| Crystal | Space group | System | Theory | Remark | Result | measured |
|---|---|---|---|---|---|---|
| ordered In0.75Al0.25As | Pmm2 | - | AM05 | - | volume 26.9 Å^3/atom | - |
| ordered Mg0.4Cd0.2Zn0.4O | R3m | - | r²SCAN | - | min. optical phonon freq. at Γ (imag. as negative) 45.37 cm^-1 | - |
| Ga3GdO6 | R3 | - | r²SCANh | - | calculated energy gap 4.45 eV | - |
| AlHfSe | P4/nmm | - | r²SCAN | - | min. optical phonon freq. at Γ (imag. as negative) 83.23 cm^-1 | - |
| GeZrSnO6 | Cm | - | rigid-ion Morse (force field) | - | bulk elastic modulus 177 GPa | - |
| Ti8CN | Fm-3m | - | HSE06 | - | N(E) within ~0.2 eV of EF 0.961 states/eV per atom | - |
| GaVO4 | Cmcm | - | PET-OMAD-S (machine-learned potential) | - | isotropic shear modulus μ (Hill approximation) 57.60 GPa; E_Hill 144.7 GPa; Poisson's ratio (Voigt–Reuss–Hill average) 0.256; polycrystalline longitudinal sound velocity 6.287 km s⁻¹; vt (polycrystal) 3.600 km s⁻¹; θD^el 527.6 K | - |
| LiS2Y | P-3m1 | - | SOGGA | - | min. optical phonon freq. at Γ (imag. as negative) 127.2 cm^-1; mean high-frequency relative permittivity 6.425; long-wavelength index of refraction (isotropic average) 2.535; extraordinary minus ordinary refractive index -0.258 | - |
| BiNaO6Zr2 | Imm2 | - | DD-RSH-CAM+SOC | - | calculated energy gap 4.49 eV | - |
| CGe3Si8 | P3m1 | - | HSE06 | doubtful: it includes the strain energy of another functional's geometry | ΔHf 0.20 eV per atom | - |
| Bi2O6SnSr | R3 | under 4 GPa | r²SCAN | - | min. optical phonon freq. at Γ (imag. as negative) 80.52 cm^-1; mean high-frequency relative permittivity 5.212; long-wavelength index of refraction (isotropic average) 2.283; extraordinary minus ordinary refractive index -0.087 | - |
| GeIn2Sb2Te7 | P-3m1 | - | rVV10 | - | bulk elastic modulus 35 GPa | - |
| L12 FePd3 | Pm-3m | at 7.5 GPa | WC | - | net spin moment 1.08 μB per atom | FePd3 (Cu3Au type, Pm-3m) at ambient pressure: saturation moment per atom 1 μB (approximate value) |
| Lu6CoRhNi4 | I4/mmm | - | PBEsol | - | volume 17.2 Å^3/atom | - |
| MgSSeSr | R3m | - | r²SCAN | - | theoretical density 3.889 g/cm^3; average nearest-neighbour interatomic distance 2.801 angstrom; lattice parameter a 4.065 angstrom; lattice constant c 19.96 angstrom; mean distance between the magnesium site and the 6 closest atoms 2.754 angstrom | - |
| AgCuMgSc | F-43m | - | HSE06 | - | bulk elastic modulus 76 GPa | - |
| AlIrMnTa | F-43m | under uniaxial strain of +1.5% in the [111] direction, other dimensions fixed | HSE06 | - | calculated energy gap 0.93 eV | - |
| MgNiO2 | Pmmm | -3% [001] uniaxial strain | PBEsol+DMFT | - | maximum PM-phase persistent d-shell moment 1.873 μ_B; largest instantaneous d-shell magnetic moment 1.905 μ_B | - |
| Nb11Os | Immm | - | PBEsol | - | bulk elastic modulus 199 GPa | - |
| rutile germanium oxide | P42/mnm | - | r²SCAN | without LO-TO splitting | highest-frequency Γ mode without LO–TO splitting 853 cm^-1 | highest zone-centre phonon 873 cm⁻¹ (rutile-type, 300 K, micro-Raman spectroscopy) |
| CaCu2GeTe4 | I-42m | -2.4% biaxial strain parallel to (100) | r²SCAN+D3(BJ)-ATM+SOC | - | ΔE vs. the undeformed cell 3.665 meV/atom; mean in-plane stress (negative in compression) -0.823 GPa | - |
| LaN2Ti | R-3m | - | r²SCAN | - | min. optical phonon freq. at Γ (imag. as negative) 108.6 cm^-1; phonon-limited in-plane resistivity ρab at 300 K 30.92 uOhm cm; phonon contribution to the c-axis resistivity at 300 K 33.74 uOhm cm; electron-phonon coupling strength λ 0.747; electron MFP at 300 K 4.127 nm | - |
| MoN4V3 | P-6m2 | - | r²SCAN | - | N(E) within ~0.2 eV of EF 0.310 states/eV per atom | - |
| BaMg2In2 | I4/mmm | - | HSE06 | - | volume 30.1 Å^3/atom | - |